First-principles data

1. trigonal MgZn₃O₄ [P3m1], selenium-for-oxygen substitution (site 4 of 4), 1/16 substitution: MACE-MPA-0 (machine-learned potential) substitution energy E_sub 3.45 eV
2. orthorhombic Ta₅NbC₃N₃ [Amm2]: LDA DOS within ~0.4 eV of EF 0.353 states/eV per atom
3. WMoSi4 [Cmmm], (100) surface, 11.2 Å film: r2SCAN DOS within ~0.2 eV of EF 0.356 states/eV per atom
4. Al3Sb2As [P3m1], (11-20) surface, 6.4 Å film: SCAN E_vac − E_CBM 4.99 eV
5. LaPd2In [P63/mmc], Pb substituting for In, 1 in 8: MACE-MPA-0 (machine-learned potential) substitution energy E_sub 0.44 eV
6. orthorhombic AuCu₂Al [Pmmm], (110) slab, 4.4 Å thin film: vdW-DF2 E_vac − EF 4.69 eV
7. monoclinic InGa₅N₆ [Cm], carbon-for-nitrogen substitution (site 1 of 6), 1/18 substitution: SevenNet-l3i5 (machine-learned potential) substitution energy E_sub 2.62 eV
8. B2 TiCo [Pm-3m]: PBE DOS within ~0.4 eV of EF 0.938 states/eV per atom, near-EF spin polarization 32.56 %, max. atomic spin moment ms 0.976 μ_B
9. cubic CuIr₃ [Pm3̄m]: LDA mean atomic volume 13.3 Å³/atom
10. rhombohedral SnBiSbTe₄ [R3m], two-dimensional structure, 1-layer: r2SCAN+rVV10 (remark: doubtful) VBM depth below vacuum 5.21 eV
11. orthorhombic TiVGe₄ [F222], (110) slab, 8.6 Å thin film: PBE total magnetic moment per atom 0.17 Bohr magnetons per atom
12. tantalum monoarsenide (TaAs), thin (100)-oriented layer, about 9 Å thick, with phosphorus in place of the outermost arsenic: PBE DOS within ~0.2 eV of EF 0.567 states/eV per atom
13. alpha-germanium(II) selenide, two-dimensional structure, 1-layer: r2SCAN VBM depth below vacuum 4.59 eV; vs measured: GeSe (orthorhombic (GeS-type, Pnma)): ionisation energy 5.47 eV (photoemission)
14. hexagonal HgZnSe₂ [P6₃mc]: PET-MAD-S 1.6 (machine-learned potential) incompressibility 52 GPa
15. orthorhombic Ti₃MoAl₈ [Imm2], neutral carbon at an interstitial site, 24-atom cell, μi = μi(pure element): r2SCAN formation energy E_f 0.07 eV
16. GaAl2N3 [Cm], neutral Ga vacancy (site 2 of 2), 24-atom cell, from the pure elements: PBE formation energy E_f 7.05 eV
17. monoclinic InAl₂N₃ [Cm], neutral vacancy on the aluminum sublattice (site 2 of 4), simulation box of 36 atoms: PBEsol computed maximum bandgap in the neighbourhood of the Fermi energy 1.173 eV, computed highest occupied to lowest unoccupied eigenvalue gap 0.174 eV
18. orthorhombic Hf₈C₅N [C222]: PET-OMat-S (machine-learned potential) mean atomic volume 14.1 Å³/atom
19. rhombohedral Cd₅STe₄ [R3m], (112̄0) slab, 9.2 Å thin film: PBE surface energy 0.17 J/m2
20. Zr2TaC3 [P-3m1]: LDA computed band gap Eg 0.00 eV
21. La2O2Se [P-3m1], neutral Se vacancy, 30-atom cell, from the pure elements: PBEsol formation energy E_f 4.58 eV
22. Si6C5Ge [P31m], neutral Si vacancy (site 3 of 3), 36-atom cell: HSE06 computed maximum bandgap in the neighbourhood of the Fermi energy 1.225 eV, computed highest occupied to lowest unoccupied eigenvalue gap 0.146 eV
23. monoclinic zirconium titanate (ZrTiO₄) [C2/m]: HSE06 computed band gap Eg 4.27 eV; vs measured: ZrTiO4 (alloy, Pbcn): band gap 3.65 eV (diffuse reflectance at room temperature)
24. TaSn2Se6 [P-3m1], Sb substituting for Sn, 1 in 8: PBE+D3(BJ) DOS within ~0.4 eV of EF 0.299 states/eV per atom
25. rhombohedral Pb₂SeTe [R3̄m], (112̄0) slab, 6.6 Å thin film: BLYP surface energy 0.39 J/m2
26. beta-indium(II) selenide, two-dimensional structure, N = 2 layers: LDA computed smallest valence-to-conduction band gap at the same k-point 1.147 eV; vs measured: InSe (P63/mmc): band gap 1.34 eV (as the energy of the lowest free exciton, at 17 K, by optical absorption, on a single crystal)
27. titanium(II) hydride (TiH₂), thin (101)-oriented layer, about 8 Å thick, with oxygen in place of the outermost hydrogen: PBE out-of-plane distance between the outermost atoms 6.818 Å, separation between a replacement atom and the closest atom in the rest of the thin film 1.978 Å
28. tetragonal BaCdPF [P4/nmm], (100) slab, 6.6 Å thin film: PBE+D3(BJ) VBM depth below vacuum 3.64 eV
29. cubic SrRh₂ [Fd3̄m], neutral carbon at an interstitial site, 24-atom supercell, Sr-rich conditions: rVV10 (remark: doubtful: it includes the strain energy of another functional's geometry) formation energy E_f 0.39 eV
30. orthorhombic Cs₄AgAu₃O₄ [Fmm2]: PBEsol transverse acoustic velocity vT in polycrystalline form 1.187 km/s, ΘD (elastic) 133.7 K
31. trigonal GeBiSb₃Te₇ [P3m1], neutral germanium self-interstitial, 36-atom cell, μi = μi(pure element): LDA (remark: doubtful: it includes the strain energy of another functional's geometry) formation energy E_f 1.28 eV
32. orthorhombic ScGaAlN₃ [Imm2]: PBE lattice parameter a 3.027 Å, b lattice parameter 4.387 Å, c lattice constant 9.039 Å, mass density 5.082 g/cm³, mean NN distance 2.085 Å, shortest interatomic distance 2.048 Å